Ga2In3YN6 (Amm2) by GGA-PBEsol => volume 12.0 Å³/atom
γ-Si3N4 (#227), -0.8% biaxial strain in the (001) plane by GGA-PBEsol => volume 8.2 Å³/atom; vs experimental value: unstrained Si3N4 (P63/m): volume 10.40 Å³/atom (295 K, diffraction)
Hg4S2SeTe (#156), P3m1 order with 40% unlike pairs by PBE+D3 => volume 29.6 Å³/atom
Mn3SnC (Pm-3m), -2.4% biaxial strain in the (111) plane by GGA-PBEsol => volume 11.0 Å³/atom
BaCaTi2O6 (#123), +1.5% biaxial strain in the (110) plane by rigid-ion Morse (force field) => volume 12.4 Å³/atom
VPb3 (#223) by SevenNet-l3i5 (machine-learned potential) => volume 27.1 Å³/atom
WRuIr2 (#25), +2% uniaxial strain along [001] by GGA-PBEsol => volume 14.3 Å³/atom
Ni4GeSi3 (#6), +2% biaxial strain in the (001) plane by GFN1-xTB (tight binding) (remark: doubtful: it relaxed to a cell whose proportions differ from the given one's by over 8%) => volume 14.0 Å³/atom
In4GaAlAs6 (#8), at 4 GPa by DFT-LDA => volume 24.3 Å³/atom
alpha-Ta5Si3 by GGA-PBEsol => volume 15.7 Å³/atom; vs experimental value: volume 15.76 Å³/atom (diffraction)
MgZnO2 (#8), -3% biaxial strain in the (001) plane by rigid-ion Morse (force field) => volume 11.5 Å³/atom
Zr5CuSn3 (P63/mcm), -1% uniaxial strain along [11-20] by GGA-PBEsol => volume 20.3 Å³/atom
NaCr4F13 (#82) by PBE+U => volume 11.5 Å³/atom
TiW2N3 (#139) by GGA-PBE => volume 10.3 Å³/atom
In3GaN3As (#38) by PET-OMAD-S (machine-learned potential) => volume 17.1 Å³/atom
24R-ZnS (R3m), +2% uniaxial strain along [0001] by Stillinger-Weber (force field) => volume 19.9 Å³/atom; vs experimental value: unstrained ZnS (4-layer polytype, P63mc): volume 19.81 Å³/atom (diffraction)
Sn2PO4Cl (#40), -1.6% biaxial strain in the (001) plane by GGA-PBEsol => volume 16.9 Å³/atom; vs experimental value: unstrained Sn2PO4Cl (Ama2): volume 17.37 Å³/atom (diffraction)
spinel Y2CdS4 (Fd-3m) by r2SCAN+D3(BJ)-ATM => volume 25.1 Å³/atom
Cr2PCl (#115) by GGA-PBE => volume 21.6 Å³/atom
LiLa2RuO6 (#14) by PET-OMat-S (machine-learned potential) (remark: not the ground state) => volume 12.6 Å³/atom; vs experimental value: volume 12.20 Å³/atom (diffraction)
Ge3Sn (#186) by r²SCAN => volume 25.8 Å³/atom
HfNbN2 (#74), at 10 GPa by PET-OMat-S (machine-learned potential) => volume 11.0 Å³/atom
ZnSiN2 (P3m1) by GGA-PBEsol => volume 10.5 Å³/atom
1T-NbSe2, -2% biaxial strain in the (0001) plane by PBE+D3(BJ) => volume 20.1 Å³/atom; vs experimental value: unstrained NbSe2 (P-6m2): volume 21.56 Å³/atom (diffraction)